Computed values

tribarium silicate (Ba3SiO5) (I4/mcm) by SevenNet-0 (machine-learned potential) → formation energy -2.92 eV per atom
tin(IV) oxide (SnO2) (P3121), (0001)-oriented surface, 10.4 Å thick film by DFT-PBEsol → electron affinity 5.58 eV; vs lab value: SnO2 (P42/mnm): electron affinity = 4.8 eV
ZnWO4 (C2/c), sheet, 1 layer by r2SCAN0 → ionization energy 9.42 eV
tetragonal strontium magnesium tungstate, neutral W-on-Mg antisite, 40-atom supercell, elemental reference states by DFT-r2SCAN (remark: doubtful) → formation energy 4.46 eV
carborundum (SiC) (Cm), (010)-oriented surface, 5.8 Å thick film by DFT-PBEsol (remark: doubtful: the gap is so narrow that the bands may be crossed or inverted) → calculated band gap 0.07 eV; vs lab value: bulk SiC (hexagonal, P63mc): band gap = 3.0 eV (293 K)
Pt4SSe7 (Pm), Fe-for-Pt substitution (site 3 of 3), 1-in-8 replacement by DFT-PBEsol (remark: doubtful: it includes the strain energy of another functional's geometry) → substitution energy 0.41 eV
titanium (Ti), (10-10) film, ~13 Å thick by PW91 → density of states within about 0.2 eV of the Fermi level 1.573 states/eV per atom
cadmium metastannate (CdSnO3) (R32), neutral Sn vacancy, 30 atoms/cell by DFT-PBEsol (remark: doubtful) → calculated gap between filled and empty levels 0.000 eV
Sn2PtS4Se2 (P3m1) by PET-OMat-S+D3(BJ) (machine-learned potential) → bulk modulus 45 GPa
Sc3InAlN5 (I4mm), (110)-oriented surface, 6.7 Å thick film by DFT-PBEsol → calculated smallest direct gap 1.004 eV
CuZnO2, (110) film, ~8 Å thick ({110} of the parent tetragonal lattice), outermost Cu replaced by Pb by optB88-vdW (remark: doubtful: the run may have ended in a false, metastable or unconverged electronic or spin state) → magnetic moment 0.00 μB per atom
zinc-blende ZnS (F-43m), neutral Zn self-interstitial, 32 atoms/cell by HSE06@PBE → calculated widest gap near the Fermi level 2.294 eV, calculated gap between filled and empty levels 1.080 eV; vs lab value: undoped ZnS (F-43m): band gap = 3.7 eV (295 K, optical transmission)
HgTiN2 (P3m1), (11-20) surface, 5.1 Å film by DFT (LDA) (remark: doubtful: it includes the strain energy of another functional's geometry) → surface energy 1.23 J/m²
W2S3Se (P3m1), P-for-S substitution (site 3 of 3), 1-in-12 replacement by PBE+D3(BJ) → lattice constant a 3.196 Å, lattice constant c 12.11 Å, mean distance from the doped site to its 3 nearest neighbours 2.425 Å, change in volume per atom -0.772 %
galena (lead monosulfide), (001)-oriented surface, 9.0 Å thick film by DFT-PBE → electron affinity 3.50 eV; vs lab value: PbS (Fm-3m): electron affinity = 4.6 eV (300 K)
SnGeSi (Cm), (010)-oriented surface, H-passivated thin film, t = 8.4 Å by HSEsol → ionization energy 5.08 eV
titanium monosilicide (TiSi) (Cmmm), (100)-oriented surface, 10.8 Å thick film by DFT (LDA) → work function 4.09 eV
SnGeS2Se2, sheet by PET-MAD-S 1.6 (machine-learned potential) (remark: doubtful: the cell and its end members may not have kept one structure) → energy of mixing from SnSSe and GeSSe as such sheets 26.31 meV/atom
Mn2RuGe (Ama2) by PET-OMat-S (machine-learned potential) → lowest optical phonon at the zone centre (negative if imaginary) 111.5 cm⁻¹
WSSe (P-3m1), sheet, 4L by r2SCAN+D3(BJ) → cleavage energy 0.49 J/m²
Ga2AlAs3 (P2) by DFT-PBE → lattice constant a 5.763 Å, lattice constant b 5.760 Å, lattice constant c 9.089 Å
Li2CaSiO4 (I-42m), (100) surface, 5.0 Å film by HSE06@PBE → electron affinity 2.67 eV
NbWGe2Si2, (100) film, about 12 Å thick (on the ordered crystal's own axes), with V for the outermost Ge by DFT-PBEsol → density of states within about 0.2 eV of the Fermi level 0.665 states/eV per atom
CoNiAl2 (P21), (001) surface, 9.1 Å film by DFT-PBEsol → work function 4.47 eV
Ge3Si3N8 (R-3m), neutral Si-on-Ge antisite, 28-atom supercell, elemental reference states by DFT (LDA) → formation energy -2.62 eV
GaAlPSb (R3m), (11-20)-oriented surface, 4.1 Å thick film by DFT-PBEsol → ionization energy 5.35 eV
TiMnSi2 (Pmn21), (100) surface, 3.8 Å film by DFT-PBEsol → mean distance to the nearest neighbour 2.411 Å, distance between the film's outermost nuclei 2.217 Å, shortest distance between two atoms 2.349 Å
monoclinic AlGaO3 (C2/m) by DFT-PBEsol → volume 10.1 Å³ per atom
InGaN2 (P3m1) by HSE06@PBE → calculated widest gap near the Fermi level 1.356 eV, calculated gap between filled and empty levels 1.356 eV; vs lab value: In0.5Ga0.5N (alloy, wurtzite, P63mc): band gap = 1.75 eV (film, 295 K, optical absorption)
rutile MgF2 (P42/mnm), (110) surface, 16.4 Å film by DFT (LDA) (remark: doubtful: it includes the strain energy of another functional's geometry) → surface energy 0.90 J/m²
PtPdSe4 (P2/m) by DFT (LDA) → density of states within about 0.4 eV of the Fermi level 0.355 states/eV per atom
HfTiGe2Si2 (F222), (110)-oriented surface, 4.3 Å thick film by DFT-PBE → work function 3.56 eV